With LDA, we obtain for a (10$\bar{1}$1)-oriented surface of Au$_{6}$Cu$_{7}$ in R$\bar{3}$m (d$_{slab}$ = 12.6 Å) (remark: doubtful) a N(E) within ~0.2 eV of E$_{F}$ of 0.323 states/eV per atom.
Calculations on Ga substituting for Zn in Sc2RuZn4 in P4/nmm (1 in 16) with r2SCAN+rVV10 yield an energy of substitution of -0.39 eV.
Calculations on a Sr atom occupying a Mg lattice site ($\mathrm{Sr_{Mg}}$) in chalcopyrite magnesium silicon phosphide (1 out of 10) with DD-RSH-CAM yield a calculated widest band gap in the vicinity of the Fermi level of 2.027 eV and a calculated energy gap between occupied and unoccupied states of 2.027 eV. In the lab, undoped MgSiP2 (chalcopyrite, I-42d) shows a band gap of 2.34 eV (UV-vis-NIR transmittance).
Calculations on Au substituting for In in corundum-type In2O3 in R-3c (25% Au) with LDA (remark: doubtful: the moment doesn't fit the electron count, so bands are partly filled on this k-mesh) yield a total spin magnetic moment of the cell of 1.845 μ_B and a maximum local spin moment of 0.767 μ_B.
With HSE, we obtain for a neutral C interstitial ($\mathrm{C_{i}}$) in Ag$_{9}$In$_{2}$Bi in P4/mmm (24-atom supercell, referenced to the pure elements) (remark: doubtful: it includes the strain energy of another functional's geometry) a defect formation energy of 4.23 eV.
With GGA-PBEsol, we obtain for Ag$_{2}$Cu$_{7}$Al$_{3}$ in Imm2 a N(E) within ~0.4 eV of E$_{F}$ of 0.282 states/eV per atom, a Hill-averaged shear modulus G$_{H}$ of 39.43 GPa, a Hill-averaged Young's modulus of 108.3 GPa, a Voigt-Reuss-Hill Poisson ratio ν$_{VRH}$ of 0.373, an isotropic aggregate V$_{P}$ of 4.960 km/s and a S-wave velocity of the polycrystalline material of 2.229 km/s.
With GGA-PBEsol, we obtain for a Br atom occupying a Te lattice site ($\mathrm{Br_{Te}}$) (next to 1 V and 2 Zr) in a sheet of ZrVTe$_{4}$ (1 out of 24) a cell length a of 3.721 Å, a lattice parameter b of 6.418 Å, a distance between the outermost atomic planes of 3.715 Å, an average distance from the impurity site to the 3 nearest atoms of 2.704 Å and a change in the in-plane area per atom of 0.558 %.
With GGA-PBEsol, we obtain for Mg$_{8}$In$_{3}$ in C2/m a volume per atom of 22.2 Å3/atom.
With HSE, we obtain for a (110)-oriented surface of Pd$_{2}$Au$_{3}$Sn$_{2}$ in C2/m (d$_{slab}$ = 9.8 Å) a N(E) within ~0.2 eV of E$_{F}$ of 0.349 states/eV per atom.
Calculations on KNaCdSnS$_{4}$ in I$\bar{4}$ with PET-OMat-S+D3(BJ) (machine-learned potential) yield an elastic stiffness coefficient c$_{11}$ of 68.77 GPa, an elastic stiffness coefficient c$_{12}$ of 28.95 GPa, an elastic stiffness coefficient c$_{13}$ of 21.02 GPa, an elastic stiffness coefficient c$_{33}$ of 23.63 GPa and an elastic stiffness coefficient c$_{44}$ of 12.05 GPa.
With GGA-PBEsol, we obtain for a (100)-oriented surface of Ir₂DySi₂ in I4/mmm (4.0 Å film) a calculated band-gap energy of 0.00 eV.
Calculations on a neutral vacancy on the Zn sublattice ($\mathrm{V_{Zn}}$) (site 4 of 6) in CdZn$_{3}$S$_{3}$Te in P3m1 (48-atom host supercell) with HSE12s (remark: doubtful: the moment doesn't fit the electron count, so bands are partly filled on this k-mesh) yield a calculated widest band gap in the vicinity of the Fermi level of 0.931 eV, a calculated energy gap between occupied and unoccupied states of 0.000 eV, a total spin magnetic moment of the cell of 0.875 μ_B and a maximum local spin moment of 0.219 μ_B.
Calculations on a (100)-oriented surface of Ga$_{5}$As$_{2}$Sb$_{3}$ in I$\bar{4}$m2 (d$_{slab}$ = 6.3 Å) with HSE yield an ionization energy of 4.95 eV.
Calculations on a La atom occupying a Mo lattice site ($\mathrm{La_{Mo}}$) in 2H-molybdenum ditelluride in P6$_{3}$/mmc (1 out of 8) with MACE-MPA-0 (machine-learned potential) (remark: doubtful: it includes the strain energy of another functional's geometry) yield an energy of substitution of 0.00 eV.
With GGA-PBEsol, we obtain for Sr$_{2}$Mg$_{4}$Sn$_{3}$Ge in C222 a cell length a of 6.630 Å, a lattice parameter b of 6.642 Å and a cell length c of 11.98 Å.
Calculations on a neutral vacancy on the Y sublattice ($\mathrm{V_{Y}}$) (15-fold site) in Y$_{5}$Sb$_{3}$ in P6$_{3}$/mcm (32-atom host supercell) with GGA-PBEsol yield a N(E) within ~0.4 eV of E$_{F}$ of 0.830 states/eV per atom.